At the EAM (force field) level, AgPb3 in I4/mmm (biaxial ε∥ = +0.75%, (100) plane) shows a total energy per atom referenced to zero strain of 0.170 meV atom⁻¹ and a mean biaxial stress (tension positive) of 0.130 GPa.
At the DFT (PBEsol) level, 4H-Ge in P63/mmc (+1% biaxial strain in the (0001) plane) shows a volume per atom of 23.3 Å^3/atom. As measured, unstrained Ge (Fd-3m) has a volume of 22.64 Å³/atom (298 K, diffraction).
According to PBE+D3(BJ), NaH4BO4 in P21/c (pressure: 0.5 GPa) has a me* of 0.54 m0.
According to DFT (PBEsol), Ge2CO6 in C222 has a me* of 0.48 m0.
At the PET-OMat-S (machine-learned potential) level, HfWTa2Si4 in Pm shows a B0 of 195 GPa.
According to DFT (PBE), Fe3Co2Pt in P-3m1 has a DOS within ~0.2 eV of EF of 1.087 states/eV per atom, a spin polarization around the Fermi energy of -72.85 % and a largest local magnetic moment (spin contribution) of 2.848 μ_B.
At the DFT (PBEsol) level, HfNbCo2Si2 in Pmc21 shows a DOS within ~0.4 eV of EF of 0.623 states/eV per atom.
At the PET-OMAD-S (machine-learned potential) level, WMoO6 in Pmma shows a volume per atom of 13.9 Å^3/atom.
According to PET-OMat-S+D3(BJ) (machine-learned potential), Sb4STe5 in Pm has a formation energy from the elements of -0.15 eV per atom.
According to MACE-MPA-0 (machine-learned potential), Cd2SSe in P-4m2 (-1.5% biaxial strain in the (110) plane) has a volume per atom of 28.0 Å^3/atom.
According to PBE+D3(BJ), ScB3N4 in Pmm2 has a volume per atom of 10.6 Å^3/atom.
According to DFT (PBEsol), LuScNiO4 in I4mm has a calculated band-gap energy of 0.00 eV.
According to HSE06@PBE, LaLuO3 in R-3c (at 12 GPa) has a calculated Eg^dir of 6.422 eV. As measured, LaLuO3 (Pnma) has an optical gap of 5.6 eV (at an unstated temperature, on a single crystal).
At the DFT (PBEsol) level, SbF3 in Fm-3m shows a volume per atom of 10.9 Å^3/atom. When SbF3 (Ama2) is measured, the volume is 16.76 Å³/atom (diffraction).
According to DFT (PBE), AuNiSn2 in P3m1 has a formation energy from the elements of -0.22 eV per atom.
At the PBE+D3(BJ) level, VZr2S2Se4 in C2/m shows a net magnetic moment μ of 0.13 Bohr magnetons per atom.
According to DFT (PBE), InB2N3 in P3m1 (uniaxial [0001] strain of -3.6%) has a me* of 0.52 m0.
At the DFT (PBEsol) level, In2GaAlN4 in I-4 (biaxial ε∥ = +1.5%, (001) plane) shows a volume per atom of 13.1 Å^3/atom.
At the DFT (PBE) level, PbSi3C2Ge2 in P3m1 (pressure: 4 GPa) shows a lattice parameter a of 3.168 Å, a c-axis lattice parameter of 14.66 Å, a D_calc of 6.002 g/cm³, an average nearest-neighbor distance ⟨dNN⟩ of 2.177 Å and a ⟨dNN⟩ (Pb site, 10-fold coordination) of 3.153 Å.
At the DFT (PBEsol) level, TaWMo2N4 in P3m1 (uniaxial [0001] strain of -0.5%) shows a calculated band-gap energy of 0.00 eV.
At the DFT (PBEsol) level, LiSb2 in Cmcm (+1.5% biaxial strain in the (100) plane) shows a volume per atom of 23.9 Å^3/atom.
At the DFT (PBE) level, Zn6CN2Te in Pmn21 (biaxial ε∥ = +2.4%, (100) plane) shows a calculated band-gap energy of 0.60 eV.
According to DFT (PBEsol), Na4H3F in P4/mmm has a lattice parameter a of 3.352 Å, a c-axis lattice parameter of 9.480 Å, a D_calc of 1.778 g/cm³, an average nearest-neighbor distance ⟨dNN⟩ of 2.349 Å, a distance from hydrogen to the closest atom in its first coordination shell of 2.350 Å and a longest H bond length in the first coordination shell of 2.407 Å.
At the DFT (PBEsol) level, Hg2STe in P3m1 shows a B0 of 48 GPa.